Calculated properties

CaCu5 (space group P6/mmm) by r2SCAN → atomic volume 14.7 Å^3/atom
V₂O₃(OH) (space group Pmc2₁, No. 26) by r2SCAN+U → atomic volume 9.7 Å^3/atom
rubidium tantalum selenide (RbTaSe₃) (space group R3m, No. 160) by r2SCAN+rVV10 → atomic volume 28.1 Å^3/atom
barium palladium chloride (BaPdCl₆) (space group C2/c, No. 15) by r2SCAN+rVV10 → atomic volume 26.6 Å^3/atom
rubidium strontium tantalum oxide (Rb₂SrTa₂O₇) (space group I4/mmm, No. 139) by PBE0 → atomic volume 15.1 Å^3/atom
copper magnesium titanium oxide (Cu₂MgTiO₄) (space group C2/c, No. 15) by r2SCAN → atomic volume 11.3 Å^3/atom
lead thorium fluoride (PbThF₆) (space group Cmme, No. 67) by r2SCAN+rVV10 → atomic volume 16.2 Å^3/atom
TiCuGeAs (space group P4/nmm) by PBE → atomic volume 15.4 Å^3/atom
silver trifluoride (AgF₃) (space group Fd3̄m, No. 227) by r2SCAN → atomic volume 21.1 Å^3/atom
manganese nickel phosphide (MnNiP) (space group P4/nmm, No. 129) by r2SCAN+rVV10 → atomic volume 12.1 Å^3/atom
Ba-Sm-Ir compound BaSmIr (space group Pbcm, No. 57) by r2SCAN → atomic volume 30.9 Å^3/atom
La2Mn7O10 (space group P-1) by r2SCAN+U → atomic volume 13.5 Å^3/atom
AgPd2SnSe4 (space group P-3m1) by r2SCAN → atomic volume 20.9 Å^3/atom
ScHBr₂ (space group P6₃/mmc, No. 194) by r2SCAN+rVV10 → atomic volume 19.3 Å^3/atom
Ag3AsS3 (space group R3c) by r2SCAN+rVV10 → atomic volume 20.9 Å^3/atom [experimental value: volume 20.98 Å³/atom (diffraction)]
cesium rubidium bromide (CsRbBr₂) (space group Fm3̄m, No. 225) by r2SCAN+rVV10 → atomic volume 36.5 Å^3/atom
CdSi₅P₅Cl₂ (space group P3m1, No. 156) by r2SCAN+rVV10 → atomic volume 21.3 Å^3/atom
LaZn3P3 (space group R3m) by r2SCAN+rVV10 → atomic volume 20.2 Å^3/atom
CrClF₂ (space group P4₂/mnm, No. 136) by r2SCAN+U → atomic volume 14.2 Å^3/atom
ZrMnSiH (space group P4/nmm, No. 129) by PBE → atomic volume 12.2 Å^3/atom
cesium magnesium iodide (CsMgI₃) (space group P6₃/mmc, No. 194) by r2SCAN+rVV10 → atomic volume 40.1 Å^3/atom
V(OH)₂ (space group P3̄m1, No. 164) by r2SCAN+rVV10 → atomic volume 8.0 Å^3/atom
CeOs2Si2 (space group I4/mmm), no spin by r2SCAN → atomic volume 17.1 Å^3/atom
potassium beryllium tin telluride (K₂BeSnTe₄) (space group I4̄2m, No. 121), without spin polarization by r2SCAN → atomic volume 32.8 Å^3/atom